Q: What does DFT-PBEsol give for Mg1 Pb1 Se1 Te1 (space group P3m1) (under an applied pressure of 3 GPa)?
A: The computed smallest direct gap is 1.021 eV.

Q: What does GW (G0W0@PBEsol) give for Li4 O6 Ta1 Y1 (space group C2)?
A: The computed smallest direct gap is 6.001 eV.

Q: What does HSE06@PBE give for ferroelectric LiTaO3 (ε = +1.6% along [0001], all other strain components zero)?
A: The computed smallest direct gap is 5.654 eV.
Experiment gives unstrained LiTaO3 (R3c) a smallest direct gap of 4.9 eV (298 K).

Task: estimate the rVV10 result for Ge4 S1 Se2 Te1 (space group Pm) (biaxially strained by -1% in the (001) plane).
Answer: computed smallest direct gap 0.712 eV

Q: What does DFT-PBE give for O6 Pb2 Ti1 Zr1 (space group P4/mmm) (under an applied pressure of 9 GPa)?
A: The computed smallest direct gap is 1.660 eV.

Task: estimate the HSE06@PBE result for Cs1 Hg1 Se3 Y1 (space group Cmcm) (biaxially strained by +1% in the (001) plane).
Answer: computed smallest direct gap 2.287 eV
Experiment gives unstrained Cs1 Hg1 Se3 Y1 (Cmcm) a band gap of 2.54 eV (single crystal, (001) face, single-crystal optical absorption).

Q: What does PBE+D3(BJ) give for Al1 B1 N2 (space group P-6m2)?
A: The computed smallest direct gap is 2.341 eV.

Task: estimate the DFT-r2SCAN result for delafossite CuRhO2 (space group R-3m) (+0.75% [0001]/[1-100] shear strain).
Answer: computed smallest direct gap 1.470 eV